Simulation summary

Crystal, Symmetry, System, Theory, Remark, Theoretical band gap [eV], experiment
ordered Zr0.5Ti0.5O2(100) surface, P-421m, 11.8 Å thick film, DFT (LDA), -, 2.6, "bulk Zr0.5Ti0.5O2 (alloy, Pbcn): band gap 3.65 eV (diffuse reflectance at room temperature)"
MgNa2SiSe4, Fmm2, -, HSE12, -, 2.8, -
Au5Cu3(110) surface, P4/mmm, 6.0 Å thick film, DFT-r2SCAN, -, 0.0, -
Rh4CoNi5, C2/m, "(100) surface, 12.8 Å film", HSEsol, -, 0.0, -
La2Ir(10-10) surface, P-3m1, 14.6 Å thick film, DFT-HSE06, -, 0.0, -
SbVO4(001) surface, P21/c, 5.2 Å thick film, DFT-r2SCAN, not the ground state, 1.7, -
β-caesium lead bromide, -, -, DD-r²SCANH, -, 3.3, -
CaHSBr, P63mc, -, DFT-PBEsol, -, 4.0, -
LaCoAl(010) surface, C2/m, 8.9 Å thick film, WC, -, 0.0, -
SrPdIn, P-62m, "(10-10) surface, 19.6 Å film", HISS, -, 0.0, -
Cu2SiSe4(101) surface, I-42m, 9.5 Å thick film, DFT-HSE06, -, 0.0, -
TiRh, -, "slab model of the (001) surface, thickness ~8 Å, Au replacing the outermost Rh atoms", DFT-PBEsol, -, 0.0, -
HfTaCN(11-20) surface, P3m1, 4.6 Å thick film, DFT-HSE06, -, 0.0, -
gray arsenic, -, "free-standing 2D crystal, number of layers: 3", HSE06+D3(BJ), -, 0.0, bulk As (Cmce): band gap 0.29 eV (quoted from a scanning tunnelling study)
LaRuGe, P4/nmm, -, DFT-r2SCAN, -, 0.0, -
ScPtSn, -, "slab model of the (110) surface, slab thickness of about 9 Å", DFT-HSE06, -, 0.0, -
Mn2Au10AlIn, I4/mmm, -, DFT-r2SCAN, -, 0.0, -
KNa2Sb(110) surface, Fm-3m, 10.9 Å thick film, LDA (VWN), -, 0.4, bulk KNa2Sb (Fm-3m): band gap 1.0 eV
RbNaZnS2(001) surface, C2/c, 10.6 Å thick film, DFT-PBEsol, -, 2.2, -
C2N2H5Cl, Cmc21, -, HISS, -, 7.4, -
La5PSe4, I4/mmm, "(100) surface, 8.5 Å film", optB88-vdW, -, 0.0, -
SrCuGaSi2, I-4m2, -, DFT-HSE06, -, 0.0, -
ordered Si0.5Ge0.5C, P-4m2, -, GW (G0W0@PBE), -, 2.1, -
Ti5V3C2N2, Cm, "(010) surface, 6.8 Å film", DFT-r2SCAN, -, 0.0, -